r2SCAN meta-GGA gives LuFe4Cu3O12 (Im-3) (remark: doubtful) a lattice constant a of 7.266 Å. As measured, it has a = 7.303 Å (300 K, diffraction).
r2SCAN meta-GGA gives Pt_Si in Mg₂SiO₄ (#36) (1 in 10) a lattice constant a of 2.788 Å, a lattice constant b of 9.410 Å, a lattice constant c of 9.425 Å, a mean distance from the doped site to its 6 nearest neighbours of 2.009 Å and a change in volume per atom of 1.850 %.
r2SCAN meta-GGA gives Au substituting for Hg in Cd3HgSe4 (Pmn21) (1 in 4) a lattice constant a of 8.630 Å, a lattice constant b of 7.502 Å, a lattice constant c of 7.112 Å, a mean distance from the doped site to its 4 nearest neighbours of 2.596 Å and a change in volume per atom of -0.900 %.
r2SCAN meta-GGA gives ZnCo₂Zr (#123) a lattice constant a of 4.030 Å and a lattice constant c of 3.286 Å.
r2SCAN meta-GGA predicts that Sb substituting for Hf in cubic Hf3N4 (I-43d) (1 in 12) has a lattice constant a of 6.746 Å, a mean distance from the doped site to its 8 nearest neighbours of 2.393 Å and a change in volume per atom of 1.799 %.
HSE06 hybrid DFT predicts that SnAgBaNaSe₄ (#82) has a lattice constant a of 7.473 Å, a lattice constant c of 8.421 Å, a density of 4.963 g/cm³, a mean distance to the nearest neighbour of 2.711 Å and a shortest distance between two atoms of 2.530 Å.
r2SCAN meta-GGA gives LaPd4Hg (F-43m) a lattice constant a of 7.670 Å, a density of 11.26 g/cm³, a mean distance to the nearest neighbour of 2.860 Å and a mean distance from Pd to its 6 nearest neighbours of 2.712 Å.
r2SCAN meta-GGA gives Mn_Cu (next to 6 Co and 6 Cu) in Cu₂Ag₃Co₃ (#160) (25% Mn) a lattice constant a of 2.696 Å, a lattice constant c of 52.36 Å, a mean distance from the doped site to its 12 nearest neighbours of 2.623 Å and a change in volume per atom of 1.198 %.
r2SCAN meta-GGA gives Si substituting for Al (next to 6 Al, 2 Mo, 2 Rh and 2 W) in WMoRhAl5 (P4/mmm) (1 in 20) a lattice constant a of 3.821 Å, a lattice constant c of 8.089 Å, a mean distance from the doped site to its 12 nearest neighbours of 2.752 Å and a change in volume per atom of -0.295 %.
DFT (PBEsol) predicts that MnFe4Co (P3m1) has a lattice constant a of 2.433 Å, a lattice constant c of 11.58 Å, a density of 9.428 g/cm³, a mean distance to the nearest neighbour of 2.371 Å and a shortest distance between two atoms of 2.355 Å.
DFT (PBEsol) gives Al₂CuO₄ spinel a lattice constant a of 8.079 Å. Measurements on it find a = 8.09 Å (H1_1 (spinel type), diffraction).
DFT (PBEsol) predicts that Zn₂HgCdS₄ (#8) has a lattice constant a of 6.838 Å, a lattice constant b of 3.950 Å, a lattice constant c of 13.27 Å, a density of 5.381 g/cm³, a mean distance to the nearest neighbour of 2.374 Å and a mean distance from S to its 4 nearest neighbours of 2.433 Å.
r2SCAN meta-GGA predicts that W_Ir (site 1 of 2) in IrTa (#51) (1 in 12) has a lattice constant a of 13.74 Å, a lattice constant b of 2.917 Å, a lattice constant c of 4.793 Å, a mean distance from the doped site to its 12 nearest neighbours of 2.870 Å and a change in volume per atom of 0.944 %.
DFT (PBEsol) predicts that Cl_Se in FeTeSe (#10) (1 in 8) has a lattice constant a of 5.050 Å, a lattice constant b of 3.687 Å, a lattice constant c of 5.946 Å, a mean distance from the doped site to its 3 nearest neighbours of 2.408 Å and a change in volume per atom of 0.553 %.
r2SCAN meta-GGA predicts that Cu substituting for Pt in La6Ir2PtNi (R3) (1 in 4) has a lattice constant a of 7.197 Å, a lattice constant c of 19.81 Å, a mean distance from the doped site to its 7 nearest neighbours of 2.987 Å and a change in volume per atom of -0.688 %.
r2SCAN meta-GGA gives Li substituting for Ga in Mg14InGa (P4/mmm) (1 in 4) a lattice constant a of 6.293 Å, a lattice constant c of 8.921 Å, a mean distance from the doped site to its 12 nearest neighbours of 3.151 Å and a change in volume per atom of 0.582 %.
DFT (PBEsol) gives Ga_Ge in Cr₃GeC (#63) (1 in 6) a lattice constant a of 2.837 Å, a lattice constant b of 10.10 Å, a lattice constant c of 7.590 Å, a mean distance from the doped site to its 8 nearest neighbours of 2.540 Å and a change in volume per atom of 0.076 %.
r2SCAN meta-GGA predicts that Sr_Rb in MnRb₂Br₄ (#139) (1 in 8) has a lattice constant a of 5.271 Å, a lattice constant c of 17.11 Å, a mean distance from the doped site to its 9 nearest neighbours of 3.359 Å and a change in volume per atom of -1.563 %.
r2SCAN meta-GGA predicts that Ca_Sn in SnCd₂O₄ (#55) (1 in 4) has a lattice constant a of 5.607 Å, a lattice constant b of 9.901 Å, a lattice constant c of 3.244 Å, a mean distance from the doped site to its 6 nearest neighbours of 2.294 Å and a change in volume per atom of 1.406 %.
r2SCAN+D3(BJ) predicts that Sb_S (site 3 of 5) in NbHf₄S₁₀ (#12) (1 in 30) has a lattice constant a of 13.43 Å, a lattice constant b of 3.593 Å, a lattice constant c of 13.77 Å, a mean distance from the doped site to its 3 nearest neighbours of 2.845 Å and a change in volume per atom of 1.989 %.
r2SCAN meta-GGA predicts that Hg₃Cd₂STe₄ (#8) has a lattice constant a of 7.885 Å, a lattice constant b of 4.552 Å and a lattice constant c of 18.74 Å.
r2SCAN meta-GGA predicts that anti-PbCl2-type Cs₂S has a lattice constant a of 8.634 Å, a lattice constant b of 5.400 Å and a lattice constant c of 10.48 Å. Experimentally, it has a = 8.571, b = 5.383, c = 10.385 Å (diffraction, on the paper's own axes).
r2SCAN meta-GGA gives Ga₅In₃P₂As₆ (#1) a lattice constant a of 4.080 Å, a lattice constant b of 9.146 Å and a lattice constant c of 10.83 Å.
r2SCAN meta-GGA gives Ga_Sn in SnPSe₃ (#14) (1 in 8) a lattice constant a of 7.147 Å, a lattice constant b of 7.707 Å, a lattice constant c of 12.17 Å, a mean distance from the doped site to its 10 nearest neighbours of 3.278 Å and a change in volume per atom of -1.241 %.